Simulation summary

chalcopyrite BeSiAs2 was studied in r2SCANh, where its volume equals 18.8 A^3/atom.

the bismuth magnesium manganese oxide Bi2MgMnO6 (space group P21/c, No. 14) was studied in r2SCAN+U, where its volume equals 11.7 A^3/atom.

Within HSE06, popovite (Cu5O2(AsO4)2) is found to have a volume of 11.9 A^3/atom.

Within r2SCAN, Ti3Ir2In3 (space group P-62m) is found to have a volume of 17.7 A^3/atom.

Within r2SCAN, intermetallic RuRh7 (space group Fm-3m, No. 225) is found to have a volume of 13.7 A^3/atom.

Within r2SCANh, the thallium dysprosium selenide TlDySe2 (space group R-3m, No. 166) is found to have a volume of 28.9 A^3/atom.

the yttrium scandium selenide YScSe2 (space group R-3m, No. 166) was studied in r2SCAN+rVV10, where its volume equals 21.9 A^3/atom.

the calcium manganese fluoride CaMn2F6 (space group P-31m, No. 162) was studied in r2SCAN+rVV10, where its volume equals 13.7 A^3/atom.

Within r2SCAN+rVV10, the bismuth selenide Bi8Se7 (space group P-3m1, No. 164) is found to have a volume of 30.3 A^3/atom.

ScF2 (space group Fm-3m) (no spin) was studied in r2SCAN, where its volume equals 11.8 A^3/atom.

Fe2TiGa (space group Fm-3m) was studied in r2SCAN, where its volume equals 13.2 A^3/atom. In the lab, Fe2TiGa (Fm-3m) shows a volume of 12.54 Å³/atom (diffraction).

Within r2SCAN, Na2Zn2C12O12·2H2O (space group P21/c, No. 14) is found to have a volume of 10.6 A^3/atom.

the titanium vanadium carbide TiV5C6 (space group C2/m, No. 12) was studied in r2SCAN, where its volume equals 9.1 A^3/atom.

Within rev-vdW-DF2, NbTe3 (space group P21/m) is found to have a volume of 27.1 A^3/atom.

the hafnium tin iridium oxide Hf12Sn3IrO32 (space group C2, No. 5) was studied in r2SCAN, where its volume equals 12.1 A^3/atom.

the titanium copper oxide Ti4CuO2 (space group Cmcm, No. 63) was studied in r2SCAN, where its volume equals 12.0 A^3/atom.

intermetallic Ti3Nb2Mo (space group P21/m, No. 11) was studied in r2SCAN, where its volume equals 17.0 A^3/atom.

the barium erbium cobalt oxide BaEr2CoO5 (space group Immm, No. 71) was studied in r2SCAN+U, where its volume equals 13.5 A^3/atom. In experiments on it, the volume is 13.67 Å³/atom (diffraction).

Ta4Pd (space group P4/nmm) was studied in r2SCAN, where its volume equals 17.4 A^3/atom.

Within r2SCAN, Sr2GeO4 (space group P21/c, No. 14) is found to have a volume of 14.9 A^3/atom.

Within r2SCAN, the magnesium zinc sulfide MgZn4S5 (space group P3m1, No. 156) is found to have a volume of 20.2 A^3/atom.

NaTbP2S6 (space group P-1, No. 2) was studied in r2SCAN+rVV10, where its volume equals 22.1 A^3/atom.

Within r2SCAN, CuAlSeS (space group I212121, No. 24) is found to have a volume of 19.9 A^3/atom.

Within r2SCAN+rVV10, the zirconium nitride Zr7N8 (space group C2/m, No. 12) is found to have a volume of 12.6 A^3/atom.